Calculated properties

formula & space group & system & lab value & theory & remark & result \\
\hline
AgInSn & No. 216 & - & - & GGA-PBEsol & - & enthalpy of formation 0.12 eV atom⁻¹ \\
cubic barium titanate & - & started as Pm-3m & volume 12.86 Å³/atom (diffraction) & rigid-ion Morse (force field) & - & volume per atom 12.8 Å³ per atom \\
Ba3TaTi2O9 & No. 123 & -1.5% uniaxial strain along [110] & - & GGA-PBE & doubtful & near-Fermi-level density of states (DOS, window half-width ≈ 0.4 eV) 0.195 states/eV per atom \\
Ge3Si & No. 186 & - & - & GGA-PBE & without LO-TO splitting & highest Γ-point phonon frequency 378 1/cm \\
MgIn2SiO6 & No. 187 & - & - & GGA-PBE & - & volume per atom 11.8 Å³ per atom \\
Co2Cu3Al & No. 227 & - & - & GGA-PBE & - & volume per atom 12.5 Å³ per atom \\
Nb6Zn7 & No. 166 & -4.5% biaxial strain in the (0001) plane & - & DFT-LDA & - & volume per atom 13.9 Å³ per atom \\
Ru4C3Si & No. 146 & - & - & PET-OMat-S (machine-learned potential) & - & elastic stiffness constant C44 30.81 GPa; Poisson's ratio (Hill) 0.372; longitudinal sound velocity v_l (polycrystalline) 4.852 km s⁻¹; aggregate shear-wave velocity V_S 2.189 km s⁻¹; θ_D^el 321.6 K \\
ZnSiN2 (zinc silicon nitride) & No. 156 & - & - & AM05 & - & effective mass of electrons 0.23 m_e \\
In3GaSe4 & - & nanosheet, +4.8% uniaxial strain in its plane, at right angles to a shortest lattice vector & - & MS2 & - & effective mass of electrons 0.18 m_e \\
Cs3BrI2 & No. 123 & - & - & MACE-MPA-0 (machine-learned potential) & - & enthalpy of formation -1.73 eV atom⁻¹ \\
Pb2SSe & No. 10 & +2% biaxial strain in the (010) plane & - & GGA-PBEsol & - & volume per atom 27.7 Å³ per atom \\
LiNiOS & No. 156 & - & - & GGA-PBE & - & near-Fermi-level density of states (DOS, window half-width ≈ 0.2 eV) 0.530 states/eV per atom; mean Fermi speed 3.063 10⁵ m/s \\
BaAl2Si2 & No. 62 & -1.5% biaxial strain in the (001) plane & BaAl2Si2 (Pnma): a = 10.081, b = 4.227, c = 10.874 Å (90 K, diffraction, on the paper's own axes) & GGA-PBE & - & lattice parameter a 9.943 Å; unit-cell edge length b 4.198 Å; c-axis length 11.00 Å; crystallographic density D_x 3.581 g/cm³; nearest-neighbor distance averaged over all atoms 2.671 Å; minimum first-shell distance around Si 2.495 Å \\
CaCoSi2O6 & C2/c & +2% uniaxial strain along [010], other dimensions held & - & rigid-ion Morse (force field) & - & elastic strain energy 2.157 meV atom⁻¹; uniaxial stress (tension positive) 2.997 GPa \\
cubic zinc selenide & - & - & band gap 2.7 eV (p-type) & GW (G0W0@PBE) & - & calculated energy gap 2.38 eV \\